DFT results

PoSbBr (P3m1) by rev-vdW-DF2 => formation energy -0.45 eV per atom
monoclinic C₁₄H₁₈Cu₂Cl₄N₂ (C2/m, #12), lattice parameters set to C₁₄H₁₈Au₂Cl₄N₂ values by HISS => calculated band gap 1.84 eV
orthorhombic LaIrIn₂ (Cmcm, #63) by r2SCAN meta-GGA => density 9.515 g/cm³, mean distance to the nearest neighbour 2.824 Å, lattice constant a 4.077 Å, lattice constant b 20.93 Å, lattice constant c 4.588 Å, mean distance from the In site to its first shell of neighbours 2.778 Å
hexagonal Ti₃Co₃GeSi₂ (P-6, #174), +3% [0001] uniaxial strain, lateral dimensions fixed by DFT-LDA => calculated band gap 0.00 eV
rhombohedral MnRuIrGa (R3m, #160) by HSE06 hybrid DFT => calculated band gap 0.00 eV
BiAsSb2S3Te3 (Pm) by PET-MAD-S 1.6+D3(BJ) (machine-learned potential) => lowest optical phonon at the zone centre (negative if imaginary) -109.0 cm⁻¹
rhombohedral Cu₂NiSn (R3m, #160), pressure: 7.5 GPa by DFT (PBEsol) => volume 12.8 Å³ per atom; vs measured: Cu2NiSn (Fm-3m) at ambient pressure: volume 13.26 Å³/atom (diffraction)
CaMnWO6 (P312) by DFT (PBEsol) => formation energy -2.37 eV per atom
pyrite-type MnTe₂ by rev-vdW-DF2 => density of states within about 0.4 eV of the Fermi level 0.896 states/eV per atom, largest spin moment on one atom 1.229 μB, energy relative to the R-3m structure 97.23 meV/atom; vs measured: ordered moment 5 μB (pyrite, for Mn)
rhombohedral In₁₃C₂ (R-3m, #166) by HSE06 hybrid DFT => formation energy 0.39 eV per atom
orthorhombic Ca₂ZrSnO₆ (Pmm2, #25) by HSE06 hybrid DFT => calculated smallest direct gap 4.886 eV
tetragonal YRh₂GaGe (P4/nmm, #129) by r2SCAN meta-GGA => elastic constant C33 190.3 GPa, elastic constant C44 42.66 GPa, Poisson's ratio (Hill average) 0.379, longitudinal speed of sound in a polycrystal 4.916 km/s, transverse speed of sound in a polycrystal 2.171 km/s, elastic Debye temperature 280.9 K
ScPtAgAl (F-43m) by DFT (PBEsol) => lowest optical phonon at the zone centre (negative if imaginary) 77.56 cm⁻¹
orthorhombic La₂AlSi (Amm2, #38) by PET-OMat-S (machine-learned potential) => bulk modulus 52 GPa
V3Ta5 (P4/mmm), +2% biaxial strain in the (001) plane by r2SCAN meta-GGA => strain normal to the (001) plane -2.292 %
triclinic C₁₂H₈Br₂AuN₄ (P-1, #2) by HSE06+D3(BJ) => volume 12.6 Å³ per atom